Calculated properties

formula  space group  case  method  remark  result  expt.
stishovite (silica)  -  (100) surface plane, 18.9 Å slab  AM05  doubtful: it includes the strain energy of another functional's geometry  surface energy 1.4 J m-2  SiO2 (phase not stated): mean surface energy = 0.287 J/m²
Nd3InN  No. 221  -  r2SCAN+rVV10  -  net magnetization 2.1 Bohr magnetons per atom  -
boron nitride  No. 42  neutral O interstitial defect (O(i)), 24-site supercell, μ_B at the B-rich limit  rev-vdW-DF2  -  E_f 1.5 eV  -
zinc-blende AlP  F-43m  neutral P-on-Al antisite, 54-atom cell, P-rich  SevenNet-l3i5+D3(BJ) (machine-learned potential)  -  E_f 0.9 eV  -
RhCo  P63/mmc  -  PBE  -  a 2.657 Å; c-axis length 8.407 Å; theoretical density 10.45 g cm⁻³; mean nearest-neighbor separation 2.602 Å; smallest interatomic separation 2.602 Å  -
indium antimonide  -  (110)-cut slab, ~11 Å thick, outermost Sb replaced by As  LDA  -  electron affinity 4.4 eV  -
CoNiGeSi  No. 4  -  PBE  doubtful: it includes the strain energy of another functional's geometry  ΔE_f -0.3 eV/atom  -
MoGeSi  No. 107  -  PBEsol  -  cell volume per atom 14 Å³ per atom  -
Janus SnSSe  P3m1  sheet, 3 layers  LDA  doubtful  IP 5.9 eV  -
(110)-oriented CoCuAl surface  No. 107  6.0 Å slab  WC  -  net magnetization 0.3 Bohr magnetons per atom  -
rutile hafnium oxide  -  -  SevenNet-l3i5 (machine-learned potential)  -  cell volume per atom 13 Å³ per atom  HfO2 (P21/c): volume = 11.53 Å³/atom (diffraction)
(11-20)-oriented lanthanum yttrium oxide surface  No. 156  3.8 Å slab  PET-OMAD-S+D3(BJ) (machine-learned potential)  -  surface energy 1.3 J m-2  -
(10-10)-oriented TaMo3N4 surface  No. 164  12.3 Å slab  r²SCAN  -  surface energy 2.2 J m-2  -
MgCd2Zn3O6  No. 8  -  SevenNet-l3i5 (machine-learned potential)  -  cell volume per atom 14 Å³ per atom  -
ordered Na1.25Li0.75O  No. 215  -  MACE-MPA-0 (machine-learned potential)  -  cell volume per atom 13 Å³ per atom  -
HfZr2N3  No. 164  substitutional Ta on the Zr site (Ta(Zr)), Ta doping level: 25%  PBE  -  electronic density of states near the Fermi level (within about 0.4 eV) 0.326 states/eV per atom  -